We ran PET-OMat-S+D3(BJ) (machine-learned potential) on BiSbSeTe₂ (R3m, #160) and found that its bulk modulus is 44 GPa.
When Fe₂Pt₃Pd₃ (P4mm, #99) is calculated with EAM (force field), the bulk modulus is 231 GPa.
We ran GFN1-xTB (tight binding) on Ga₃PAs₂ (I4̄m2, #119) (on the lattice of In3PAs2) and found that its bulk modulus is 27 GPa.
When ScAlSi₂O₇ (C2, #5) is calculated with r²SCAN, the bulk modulus is 182 GPa.
We ran MACE-MPA-0+D3(BJ) (machine-learned potential) on LaYAl₂O₆ (P3̄m1, #164) and found that its bulk modulus is 154 GPa.
When half-Heusler MgAuSn (F-43m) is calculated with PBEsol, the bulk modulus is 78 GPa.
When H₂CdGeO₄ (Pm, #6) is calculated with SevenNet-l3i5 (machine-learned potential), the bulk modulus is 113 GPa.
When zinc-blende CdSe (F-43m) is calculated with r²SCAN, the bulk modulus is 52 GPa. Measurements on CdSe (wurtzite, P63mc) find a bulk modulus of 53 GPa.
When GaSc₂InN₄ (P4/mmm, #123) is calculated with SevenNet-0 (machine-learned potential), the bulk modulus is 203 GPa.
We ran r²SCAN on ordered Ti₀.₅Zr₀.₅C (P4/mmm, #123) and found that its bulk modulus is 238 GPa.
We ran r²SCAN on SnCuPF (P4/mmm, #123) and found that its bulk modulus is 79 GPa.
When rock-salt SnSe is calculated with r²SCAN, the bulk modulus is 54 GPa. In the lab, SnSe (Pnma) shows a bulk modulus of 31 GPa (isothermal).
When MnFe2Pt3Ni6 (Pmm2) is calculated with MACE-MPA-0 (machine-learned potential), the bulk modulus is 206 GPa.
We ran PET-OMAD-S (machine-learned potential) on ordered Si₁.₅Ge₃.₅C (Cm, #8) and found that its bulk modulus is 92 GPa.
When MgHg2Se3 (Immm) is calculated with PET-OMAD-S (machine-learned potential), the bulk modulus is 64 GPa.
When cubic CsPbBr3 (Pm-3m) is calculated with r²SCAN, the bulk modulus is 21 GPa. In the lab, CsPbBr3 (orthorhombic perovskite, Pnma) shows a bulk modulus of 17.5 GPa (300 K, high-pressure synchrotron powder XRD).
We ran PET-OMAD-S (machine-learned potential) on ordered Sn₀.₂Ge₀.₁Si₀.₇ (R3m, #160) and found that its bulk modulus is 71 GPa.
When Au is calculated with PBEsol, the bulk modulus is 173 GPa. As measured, it has a bulk modulus of 180 GPa (fcc).
When NbNF (Cmmm, #65) is calculated with PET-MAD-S 1.6 (machine-learned potential), the bulk modulus is 187 GPa.
When PbCdSe₂ (R3̄m, #166) is calculated with SevenNet-0 (machine-learned potential), the bulk modulus is 54 GPa.
When ordered GaP₀.₅As₀.₅ (R3m, #160) (on the lattice of In2PAs) is calculated with GFN1-xTB (tight binding), the bulk modulus is 28 GPa.
We ran PET-OMAD-S (machine-learned potential) on Sc4GaAl3N8 (Pm) and found that its bulk modulus is 214 GPa.
We ran PET-OMat-S (machine-learned potential) on MnFeCo₂ (Cmm2, #35) and found that its bulk modulus is 130 GPa.
We ran PBE on Fe (Im3̄m, #229) and found that its bulk modulus is 173 GPa. In experiments on Fe (Im-3m), the bulk modulus is 170 GPa (α).
When ordered In₀.₆Al₀.₄As (Imm2, #44) is calculated with MACE-MPA-0 (machine-learned potential), the bulk modulus is 61 GPa.
When GaSc₂AlN₄ (P2/m, #10) is calculated with r²SCAN, the bulk modulus is 232 GPa.
We ran SevenNet-l3i5 (machine-learned potential) on OsFeSb₃As (Pm, #6) and found that its bulk modulus is 112 GPa.
We ran PET-OMat-S (machine-learned potential) on Ru₄Co (P3̄m1, #164) and found that its bulk modulus is 266 GPa.
We ran PET-OMat-S (machine-learned potential) on RuCoNiSi₆ (Imm2, #44) and found that its bulk modulus is 163 GPa.
We ran PBE on Ga₂O₃ (R3̄, #148) (on the lattice of Al2O3) and found that its bulk modulus is 288 GPa. When unstrained Ga2O3 (β, C2/m) is measured, the bulk modulus is 185 GPa (single crystal).
When Ba2SrO3 (P-3m1) is calculated with PBE, the bulk modulus is 72 GPa.
When RuNbO₄ (Cmmm, #65) is calculated with PET-OMat-S (machine-learned potential), the bulk modulus is 215 GPa.